* Nb₂WVS₈ in No. 25: rVV10 (remark: doubtful) total magnetic moment per atom 0.15 μB per atom
* Ba3FeTa2O9 in P-3m1, +3% biaxial strain in the (0001) plane, other dimensions held: hybrid DFT (HSE06) total magnetic moment per atom 0.27 μB per atom
* VMnFeGa in P4222: DFT (r2SCAN) (remark: doubtful: the cell isn't fully relaxed) total magnetic moment per atom 1.00 μB per atom [measured: VMnFeGa (alloy, disordered L2_1-type Heusler, Fe/Mn mixed 50:50, Fm-3m): saturation moment per atom = 0.23 μB (5 K, isothermal magnetization)]
* Co₃NiAl₆ in No. 38: DFT (PBEsol) total magnetic moment per atom 0.11 μB per atom
* Ba₂FeIr₄Ge₃ in No. 115: DFT (r2SCAN) total magnetic moment per atom 0.40 μB per atom
* FeIr₄Al₃ in No. 123: DFT (PBEsol) total magnetic moment per atom 0.54 μB per atom
* VSn4 in I-42m, +2% uniaxial strain along [100]: DFT (PBEsol) total magnetic moment per atom 0.00 μB per atom
* Y₂CoNi₄Si₃ in No. 115, +1% axial strain in the [100] direction: TPSS total magnetic moment per atom 0.22 μB per atom
* Li₂ReCl₆ in No. 162: PBEsol+SOC (remark: not the ground state) total magnetic moment per atom 0.32 μB per atom
* AlVO3 in C2/m, spins 120° spiral: hybrid DFT (HSE06) total magnetic moment per atom 0.00 μB per atom
* ZrVSi₂O₇ in No. 5, ferromagnetic: mBEEF total magnetic moment per atom 0.27 μB per atom
* FeGa₂Al₆ in No. 189, parallel spins: BEEF-vdW total magnetic moment per atom 0.04 μB per atom